With r²SCAN, we obtain for Al4CuNb5 [P4/mmm] (ε_biax = +1.6% in the (110) plane) a mean density of states in a window of roughly ±0.2 eV centred on EF of 0.536 states/eV per atom, a ΔE vs. the undeformed cell of 1.438 meV/atom and a mean in-plane stress (negative in compression) of 1.090 GPa.
Calculations on Cr2Ta3 [I4/mmm] with optB88-vdW yield a mean density of states in a window of roughly ±0.2 eV centred on EF of 1.132 states/eV per atom.
Calculations on CuNiLaSi2 [P4/nmm] ((001) plane strained biaxially by +1.5%, remaining dimensions unchanged) with rSCAN yield a mean density of states in a window of roughly ±0.2 eV centred on EF of 0.384 states/eV per atom.
Calculations on ordered SrMn2Si1.5Ge0.5 [Amm2] (pressure: 8 GPa) with BEEF-vdW yield a mean density of states in a window of roughly ±0.2 eV centred on EF of 0.607 states/eV per atom, a spin polarization near EF of -29.67 % and a largest single-site spin moment (m_max) of 1.984 μB.
Calculations on RuSe4 [C2/m] ((001) plane strained biaxially by +3%, remaining dimensions unchanged) with OFR2 yield a mean density of states in a window of roughly ±0.2 eV centred on EF of 0.308 states/eV per atom.
With r2SCAN+rVV10, we obtain for Ag3SF2 [Immm] a mean density of states in a window of roughly ±0.2 eV centred on EF of 0.297 states/eV per atom.
With r²SCAN, we obtain for MnCo2Ge [Fm-3m] (-1% biaxial strain in the (111) plane) a mean density of states in a window of roughly ±0.2 eV centred on EF of 0.310 states/eV per atom, a ⟨vF⟩ of 5.462 10⁵ m/s, a spin polarization near EF of 81.25 %, a largest single-site spin moment (m_max) of 3.233 μB, a ΔE vs. the undeformed cell of 3.425 meV/atom and a mean in-plane stress (negative in compression) of -4.707 GPa. Experiment gives unstrained MnCo2Ge (Fm-3m) an ordered moment of 3.25 μB (for Mn, XMCD).
With OFR2, we obtain for AlAg3S4 [I-42m] a mean density of states in a window of roughly ±0.2 eV centred on EF of 0.760 states/eV per atom.
Calculations on Sn4InSr [Immm] with SCAN+rVV10 yield a mean density of states in a window of roughly ±0.2 eV centred on EF of 0.417 states/eV per atom.
Calculations on Mn2FeIr2CoAl2 [P-4m2] with vdW-DF-cx yield a mean density of states in a window of roughly ±0.2 eV centred on EF of 0.721 states/eV per atom, a spin polarization near EF of 95.69 % and a largest single-site spin moment (m_max) of 2.715 μB.
With LDA, we obtain for Ru5Ti3 [P4/mmm] a mean density of states in a window of roughly ±0.2 eV centred on EF of 0.887 states/eV per atom.
Calculations on ordered LaRh2Ga0.5Al1.5 [P-4m2] with r²SCAN yield a mean density of states in a window of roughly ±0.2 eV centred on EF of 0.509 states/eV per atom, a VRH shear modulus G of 34.04 GPa, a VRH Young's modulus of 93.32 GPa, an elastic constant C11 of 175.4 GPa, an elastic constant C12 of 88.93 GPa and an elastic constant C13 of 96.18 GPa.